ordered Ge0.25Si0.75 (P21/m)
functional: GFN1-xTB (tight binding)
volume per atom: 22.5 Å³ per atom

indium monosulfide (Pm-3m)
functional: PBE
volume per atom: 21.3 Å³ per atom
lab value: InS (Pnnm): volume = 23.29 Å³/atom (diffraction)

BaIn2O5Sr (Cc)
functional: PBE
volume per atom: 16.8 Å³ per atom

beta-Mg3As2 (P-3m1)
functional: PET-OMAD-S (machine-learned potential)
volume per atom: 21.0 Å³ per atom
lab value: Mg3As2 (Pn-3m): volume = 22.70 Å³/atom (diffraction)